Simulation summary

Compound; Symmetry; System; Functional; Remark; Result; measured
Ir4InAlB4; C2/m; -; PBEsol; -; density of states within about 0.2 eV of the Fermi level 0.162 states/eV per atom; -
yttrium indium gallium antimonide YInGaSb₃; C2/m; -; PET-OMat-S (machine-learned potential); -; bulk modulus 41 GPa; -
HfTi2O6; C222; -; PBE; -; "lattice constant a 5.808 Å; lattice constant b 10.34 Å; lattice constant c 6.468 Å; density 3.166 g/cm³; mean distance to the nearest neighbour 1.832 Å; shortest distance from Ti to its first shell of neighbours 1.816 Å"; -
LuOI; P4/nmm; +2% biaxial strain in the (001) plane; PBE+D3(BJ); -; computed band gap 3.23 eV; -
KNbO3; Amm2; +1% uniaxial strain along [100]; GW (G0W0 from LDA); -; computed band gap 3.60 eV; -
NaCl-type GaN; -; -; PBEsol; -; elastic Debye temperature 709.4 K; GaN (wurtzite, P63mc): Debye temperature = 600 K
Br₃Mg₂PbSb; P4/mmm; at 0.5 GPa; MACE-MPA-0 (machine-learned potential); -; volume 30.6 Å³/atom; -
BiBr₂P₂V; P-6m2; -; vdW-DF2; doubtful: it includes the strain energy of another functional's geometry; formation energy -0.45 eV/atom; -
HfTiZr2O8; I-42m; -; PBE; -; "lattice constant a 5.062 Å; lattice constant c 10.51 Å; density 6.618 g/cm³; mean distance to the nearest neighbour 1.990 Å"; -
C₂CaK₂O₆; R-3m; +4.5% uniaxial strain along [1-100]; PBEsol; -; static dielectric constant 8.0; -
ordered Hf₀.₅Zr₀.₅O₂; Pc; -4.5% biaxial strain in the (001) plane; PBEsol; -; electron effective mass 1.02 m_e; -
Ca3WO6; R-3; +1% biaxial strain in the (0001) plane; r2SCAN; -; volume 14.1 Å³/atom; unstrained Ca3WO6 (P21/c): volume = 12.91 Å³/atom (diffraction)
Au-Cu-Sn compound AuCuSn₂; Imm2; +3% biaxial strain in the (100) plane; PBE; -; "lattice constant a 4.201 Å; lattice constant b 11.02 Å; lattice constant c 7.661 Å; density 9.329 g/cm³; mean distance to the nearest neighbour 2.740 Å; shortest distance from Au to its first shell of neighbours 2.753 Å"; -
ordered Sn₀.₇₅Ge₀.₂₅O₂; C2/m; -; HSE06@PBE; -; computed band gap 2.31 eV; -
ordered Sn₀.₅Ge₀.₅Te₂; Cmc2₁; -; rev-vdW-DF2; -; density of states within about 0.4 eV of the Fermi level 0.448 states/eV per atom; -
Th-Au-Al compound ThAu₂Al₂; P4/nmm; +1.5% biaxial strain in the (110) plane; PBEsol; -; "density of states within about 0.2 eV of the Fermi level 0.414 states/eV per atom; energy relative to the unstrained cell 5.415 meV/atom; mean in-plane stress, positive in tension 2.811 GPa"; -
ordered W₀.₅Mo₀.₅SSe; Cm; +1% biaxial strain in the (100) plane; PBE+D3(BJ); -; volume 18.8 Å³/atom; -
cesium silver oxide Cs₃AgO; P6₃/mmc; -2% biaxial strain in the (10-10) plane; PBEsol; without LO-TO splitting; highest zone-center phonon 325 cm-1; -
gallium aluminum oxide GaAlO₃; R3c; +1.6% biaxial strain in the (0001) plane; WC; -; electron effective mass 0.31 m_e; -
awaruite (FeNi₃); -; -; LDA; doubtful; density of states within about 0.2 eV of the Fermi level 0.826 states/eV per atom; -
GeSb2S4; -; sheet, +0.5% biaxial strain in its plane; r2SCAN; doubtful; ionization potential 5.11 eV; -
magnesium zinc oxide Mg₅Zn₂O₇; C2/m; +4.5% uniaxial strain along [010]; rigid-ion Morse (force field); -; volume 9.6 Å³/atom; -
ordered W₀.₅Mo₀.₅Ni; Pmm2; +1.6% biaxial strain in the (100) plane; LDA; -; density of states within about 0.2 eV of the Fermi level 0.850 states/eV per atom; -
Li6CoCl8; Fm-3m; -0.8% biaxial strain in the (111) plane; HSEsol; -; magnetic moment 0.20 μB/atom; -